crystal & symmetry & system & theory & remark & maximum zone-center phonon frequency (no LO-TO splitting) [cm-1] & measured \\
\hline
Fe$_4$CoMn$_2$Ni & No. 160 & - & MACE-MPA-0 (machine-learned potential) & without LO-TO splitting & 233 & - \\
CuCl & - & sheet & GFN1-xTB (tight binding) & without LO-TO splitting & 257 & - \\
ordered In$_{0.5}$Al$_{0.5}$Sb & No. 115 & +1% uniaxial strain along [100] & GGA-PBEsol & without LO-TO splitting & 305 & - \\
tin(II) sulfide & - & isolated sheet & SevenNet-0 (machine-learned potential) & without LO-TO splitting & 239 & - \\
GaScSe2Te & R3m & - & PBE+D3(BJ) & without LO-TO splitting & 268 & - \\
copper(I) oxide & No. 224 & +3% uniaxial strain along [111], other dimensions held & GGA-PBEsol & without LO-TO splitting & 632 & unstrained Cu2O (Pn-3m): highest zone-centre phonon 79 meV (Γ4- (Γ15-) mode) \\
molybdenum disulphide & - & isolated sheet, +2% uniaxial strain along a shortest lattice vector & REBO (force field) & without LO-TO splitting & 501 & - \\
Cr$_2$VWMn$_4$ & No. 166 & - & PET-OMat-S (machine-learned potential) & without LO-TO splitting & 261 & - \\
CaSe$_2$ & No. 139 & +3% uniaxial strain along [001] & PBE+D3(BJ) & without LO-TO splitting & 249 & - \\
PtS2 & P-3m1 & - & LDA & without LO-TO splitting & 336 & PtS2 (P-3m1): highest zone-centre phonon 343 cm⁻¹ (film, Raman) \\
ScCuTi$_2$O$_6$ & No. 121 & - & MACE-MPA-0 (machine-learned potential) & without LO-TO splitting & 835 & - \\
LaCo2GeSi & I4mm & - & MACE-MPA-0 (machine-learned potential) & without LO-TO splitting & 336 & - \\
Ti$_2$Ag & No. 139 & on the lattice of Zr2Ag & LDA & without LO-TO splitting & 227 & - \\
Al4SbAs3 & Amm2 & - & GFN1-xTB (tight binding) & without LO-TO splitting & 367 & - \\
PbSn4Se5 & I4/mmm & - & SevenNet-l3i5 (machine-learned potential) & without LO-TO splitting & 133 & - \\
NaAlMo2O8 & P2 & on the lattice of AgAlMo2O8 & GGA-PBE & without LO-TO splitting & 861 & - \\